Simulation summary

Formula & Space group & Case & Method & Remark & Result & measured \\
\hline
scheelite-type YVO4 & I41/a & -4.5% uniaxial strain along [001] & rSCAN & - & cell volume per atom 12 Å^3/atom & unstrained YVO4 (I41/amd): volume = 13.28 Å³/atom (diffraction) \\
Mg5SnSTeSe4 & Cm & - & r²SCAN & doubtful: it includes the strain energy of another functional's geometry & heat of formation -1.2 eV/atom & - \\
Li$_2$HAsS$_4$ & P1 & - & MACE-MPA-0 (machine-learned potential) & - & cell volume per atom 21 Å^3/atom & - \\
Sn$_6$CSe$_2$ & C2/m & - & PET-OMat-S (machine-learned potential) & - & G$_{Hill}$ 13.43 GPa; VRH Young's modulus 35.29 GPa; Poisson's ratio (Hill) 0.314; longitudinal wave speed c$_L$ in a polycrystal 2.788 km s⁻¹; transverse elastic wave velocity in the polycrystal 1.452 km s⁻¹; elastic Debye temperature θ$_D$ 164.2 K & - \\
Nb$_3$VAs$_4$Te$_4$ & C2 & at 8 gigapascals & PBEsol+DMFT & - & maximum dynamically screened moment of a d shell in the paramagnetic state 1.362 μB; maximum instantaneous local moment of a d shell 2.232 μB; quasiparticle mass enhancement 1.683 & - \\
Ti2Pt8Zn3InGa2 & I4/mmm & - & GGA-PBEsol & - & DOS near E$_F$ (about ±0.4 eV) 0.388 states/eV per atom & - \\
V11Mo & Immm & -0.75% uniaxial strain along [010] & r²SCAN & - & d$_{max}$ from V to its first coordination shell 3.052 Å; mean lateral strain ε$_{lat}$ 0.261 % & - \\
ScAl$_2$Ga$_6$ & P6/mmm & - & GGA-PBEsol & - & power reflection coefficient at 589 nm 83.36 %; optical constant n at 589 nm 2.166; k at 589 nm 6.485; optical constant n at 193 nm 0.244; k at 193 nm 2.268 & - \\
BaO$_6$Br$_2$ & C2/c & - & HSE & - & calculated band gap 6.2 eV & - \\
BiInS$_3$ & R3m & - & rVV10 & - & cell volume per atom 25 Å^3/atom & - \\
Co2Pt7 & Fmmm & - & PBEsol+SOC & - & magnetization M 0.6 μ_B/atom & - \\
LiNbRhIn & F$\bar{4}$3m & - & r²SCAN & - & electron band mass 0.32 m0 & - \\
Nb2Ta2S7Te & Pm & on the lattice of Nb2Re2S7Te & r2SCAN+D3(BJ) & - & B$_0$ 64 GPa & - \\
BaCo$_2$Ge & P6$_3$/mmc & - & HSE & - & magnetization M 0.9 μ_B/atom & - \\
CsScSSe & R3m & - & SCAN+rVV10 & - & calculated band gap 1.7 eV & - \\
HgGaSe$_2$ & I4/mcm & at 8 gigapascals & r²SCAN & - & DOS near E$_F$ (about ±0.2 eV) 0.387 states/eV per atom & - \\